First-principles data

| crystal | space group | system | experiment | theory | remark | bulk modulus B_0 [GPa] |
|---|---|---|---|---|---|---|
| Hg3SeTe2 | I-4m2 | on the lattice of Cd3SeTe2 | - | DFT-PBEsol | - | 48 |
| silver(I) sulfide | Pn-3m | - | - | PBE+D3 | doubtful | 55 |
| ZrSi5N8 | R-3m | - | - | GFN1-xTB (tight binding) | - | 227 |
| platinum | Fm-3m | - | bulk modulus = 277 GPa (298 K) | SCAN | - | 296 |
| cubic germanium(II) telluride | - | - | GeTe (R3m): bulk modulus = 36.7 GPa (resonant ultrasound spectroscopy at room temperature) | MACE-MPA-0 (machine-learned potential) | - | 49 |
| ScNbCS | R3m | - | - | PET-OMAD-S (machine-learned potential) | - | 158 |
| TaRuBa2O6 | Fm-3m | - | - | SevenNet-0 (machine-learned potential) | - | 149 |
| SnSi3 | P-4m2 | - | - | GFN1-xTB (tight binding) | - | 80 |
| fcc metallic silver | - | - | bulk modulus = 102 GPa (fcc, 298 K, from elastic constants) | SevenNet-l3i5 (machine-learned potential) | - | 93 |
| In4GaSb5 | Imm2 | - | - | PET-OMAD-S (machine-learned potential) | - | 41 |
| Sn2SSe | R-3m | on the lattice of Pb2SSe | - | DFT-PBEsol | - | 41 |
| Mg2SnGeO6 | R3 | - | - | MACE-MPA-0 (machine-learned potential) | - | 150 |
| GaIn2As3 | P3m1 | on the lattice of In2GaSb3 | - | DFT-r2SCAN | - | 16 |
| Ga2NiRu | P4/mmm | - | - | DFT (LDA) | - | 217 |
| Zn2CdO3 | P6_3mc | - | - | PET-OMat-S (machine-learned potential) | - | 111 |
| SnSi3Ge4 | P-43m | - | - | GFN1-xTB (tight binding) | - | 75 |
| Cu | Fm-3m | - | bulk modulus = 140 GPa (293 K, soft) | DFT-r2SCAN | - | 163 |
| rock-salt hafnium(III) nitride | - | - | bulk modulus = 306 GPa (rock salt) | DFT-PBEsol | - | 292 |
| niobium(IV) sulfide | P-3m1 | - | NbS2 (3-layer polytype, R3m): bulk modulus = 57 GPa (powder X-ray diffraction in a diamond anvil cell to 14 GPa) | PBE+D3(BJ) | - | 54 |
| Ta2LiNaO6 | R32 | - | - | MACE-MPA-0 (machine-learned potential) | - | 140 |
| cubic perovskite lead hafnium oxide | - | - | PbHfO3 (orthorhombic perovskite, Pbam): bulk modulus = 142 GPa | DFT-r2SCAN | - | 185 |
| Zr2TiSnS8 | C2/m | - | - | PET-MAD-S 1.6 (machine-learned potential) | - | 46 |
| In3PAsSb | P3m1 | - | - | DFT (LDA) | - | 57 |
| Ga3InSb3As | Cm | - | - | DFT (LDA) | - | 56 |
| VNbTi2Si4 | Pmmm | - | - | PET-OMAD-S (machine-learned potential) | - | 151 |
| MnAu | Pm-3m | - | - | DFT-PBEsol | not the ground state; doubtful | 137 |
| NiAuIn2 | P2/m | - | - | PET-OMat-S (machine-learned potential) | - | 87 |
| HgCdSTe | R3m | - | - | DFT-PBE | - | 40 |
| CsCl-type AuY | - | - | - | DFT-PBEsol | - | 96 |
| Hg3ZnSSe3 | R3m | - | - | DFT-PBE | - | 47 |
| LiInO | P4/mmm | - | - | DFT (LDA) | - | 88 |
| Pt2Ni2SiGe3 | Pm | - | - | SevenNet-0 (machine-learned potential) | - | 129 |